Calculated properties

HfNi2Si2 (P4/nmm) was studied in HSE06, where its density of states within about 0.2 eV of the Fermi level equals 0.300 states/eV per atom.
A neutral S vacancy defect (Vac_S) in a sheet of WSTe (36 atoms per supercell) was studied in MS0, where its ionization potential equals 5.06 eV.
Within optB88-vdW, IrIn3 (Cmcm) is found to have a calculated band gap of 0.00 eV. In experiments on IrIn3 (P42/mnm), the band gap is 0 eV (metallic, no gap).
BaSI (C2/m) was studied in PET-OMat-S (machine-learned potential), where its volume equals 38.5 Å³ per atom.
the Ca2AgCu2 (0 1 0) surface (C2/c) (5.6 Å slab) was studied in r2SCAN+D3(BJ), where its surface energy equals 1.04 J/m².
Ni8In (I4/mmm) was studied in PET-OMat-S (machine-learned potential) (remark: without LO-TO splitting), where its highest zone-center phonon frequency equals 267 cm⁻¹.
Within r2SCAN+rVV10, a neutral Cu interstitial in Cd2STe (Pmn21) (32-atom cell, from the pure elements) is found to have a formation energy of 2.03 eV.
Within LDA, the Ni2Cu7 (10-10) surface (P-31m) (15.0 Å slab) (remark: doubtful: it includes the strain energy of another functional's geometry) is found to have a surface energy of 2.36 J/m².